Calculated properties

rVV10 gives Sn2BiNbO6 (Pmm2) (remark: without LO-TO splitting) a highest zone-center phonon frequency of 820 cm⁻¹.

PET-OMat-S (machine-learned potential) gives tetragonal yttrium ruthenium silicide (YRu$_{2}$Si$_{2}$) (I4/mmm) (at 8 GPa) (remark: without LO-TO splitting) a highest zone-center phonon frequency of 429 cm⁻¹.

PW91 gives trigonal lithium indium telluride (LiInTe$_{2}$) (P3m1) (+2.25% biaxial (0001) strain at constant perpendicular cell length) (remark: without LO-TO splitting) a highest zone-center phonon frequency of 304 cm⁻¹.

MACE-MPA-0 (machine-learned potential) predicts that tetragonal Ti-Mo-Co compound TiMo$_{3}$Co$_{8}$ (P-4m2) (remark: without LO-TO splitting) has a highest zone-center phonon frequency of 309 cm⁻¹.

optB88-vdW gives monoclinic HfSSe (C2/m) (shear strain of +1.5% between the [010] and [001] directions) (remark: without LO-TO splitting) a highest zone-center phonon frequency of 307 cm⁻¹.

LDA gives orthorhombic cesium lead tin iodide (CsPbSnI$_{5}$) (Fmmm) (remark: without LO-TO splitting) a highest zone-center phonon frequency of 124 cm⁻¹.

MACE-MPA-0 (machine-learned potential) gives Ag2ZnTiO4 (P-3m1) (remark: without LO-TO splitting) a highest zone-center phonon frequency of 556 cm⁻¹.

LDA gives orthorhombic AlGaAsSb (Pmm2) (biaxial ε$_{∥}$ = -2%, (001) plane) (remark: without LO-TO splitting) a highest zone-center phonon frequency of 363 cm⁻¹.

Measurements on NaI (Fm-3m) find a highest zone-centre phonon of 115 cm⁻¹ (film, far-infrared transmission). PBEsol predicts that B1 NaI (ε_[111] = -4.5%, uniaxial) (remark: doubtful; without LO-TO splitting) has a highest zone-center phonon frequency of 134 cm⁻¹.

PBEsol gives LiAu2 (P-3m1) (+1.2% biaxial strain in the (0001) plane) (remark: without LO-TO splitting) a highest zone-center phonon frequency of 404 cm⁻¹.

When unstrained WSe2 (P63/mmc) is measured, the highest zone-centre phonon is 310 cm⁻¹ (resonant Raman scattering). PBE+D3(BJ) gives 2H-WSe2 (P63/mmc) (+1% biaxial strain in the (0001) plane) (remark: without LO-TO splitting) a highest zone-center phonon frequency of 303 cm⁻¹.

MACE-MPA-0 (machine-learned potential) gives Ir2N (Fm-3m) (remark: without LO-TO splitting) a highest zone-center phonon frequency of 165 cm⁻¹.

GFN1-xTB (tight binding) gives monoclinic cobalt platinum nickel silicide (CoPtNi$_{2}$Si$_{4}$) (Pm) (remark: doubtful: it relaxed to a cell whose proportions differ from the given one's by over 8%; without LO-TO splitting) a highest zone-center phonon frequency of 356 cm⁻¹.

PET-MAD-S 1.6+D3(BJ) (machine-learned potential) predicts that trigonal CrWS$_{2}$Se$_{2}$ (P3m1) (remark: without LO-TO splitting) has a highest zone-center phonon frequency of 449 cm⁻¹.

PET-OMat-S (machine-learned potential) gives trigonal WSiC$_{2}$ (P3m1) (remark: without LO-TO splitting) a highest zone-center phonon frequency of 782 cm⁻¹.

PET-OMat-S (machine-learned potential) gives tetragonal Fe-Co-Ni compound Fe$_{3}$Co$_{2}$Ni (P4/mmm) (remark: without LO-TO splitting) a highest zone-center phonon frequency of 247 cm⁻¹.

PBEsol gives SnSi3 (R3m) (+3% uniaxial strain along [0001], other dimensions held) (remark: without LO-TO splitting) a highest zone-center phonon frequency of 437 cm⁻¹.

PBEsol gives trigonal GaInPSb (P3m1) (remark: without LO-TO splitting) a highest zone-center phonon frequency of 303 cm⁻¹.

GFN1-xTB (tight binding) gives trigonal silver copper chloride (AgCuCl$_{2}$) (P3m1) (biaxial ε$_{∥}$ = +1.2%, (0001) plane) (remark: without LO-TO splitting) a highest zone-center phonon frequency of 257 cm⁻¹.

PET-MAD-S 1.6 (machine-learned potential) predicts that rhombohedral silver gallium aluminum fluoride (Ag$_{6}$GaAlF$_{12}$) (R-3m) (remark: without LO-TO splitting) has a highest zone-center phonon frequency of 664 cm⁻¹.

LDA gives CuAu-ordered GaAs$_{0.5}$Sb$_{0.5}$ (P-4m2) (biaxial ε$_{∥}$ = -2.4%, (001) plane) (remark: without LO-TO splitting) a highest zone-center phonon frequency of 255 cm⁻¹.

MACE-MPA-0+D3(BJ) (machine-learned potential) gives tetragonal ordered Hf$_{0.5}$Zr$_{0.5}$O$_{2}$ (P-4m2) (shear strain of +4.5% between the [001] and [110] directions) (remark: without LO-TO splitting) a highest zone-center phonon frequency of 643 cm⁻¹.

As measured, unstrained TiO2 (anatase, I41/amd) has a highest zone-centre phonon of 639 cm⁻¹ (powder, Raman). rev-vdW-DF2 predicts that anatase (TiO$_{2}$) (ε_[001] = +2.4%, uniaxial) (remark: doubtful: the differences between the cells may be largely numerical noise or rounding; without LO-TO splitting) has a highest zone-center phonon frequency of 622 cm⁻¹.

PET-OMAD-S+D3(BJ) (machine-learned potential) predicts that tetragonal silver aluminum gallium selenide (Ag$_{2}$AlGaSe$_{4}$) (I-4) (remark: without LO-TO splitting) has a highest zone-center phonon frequency of 355 cm⁻¹.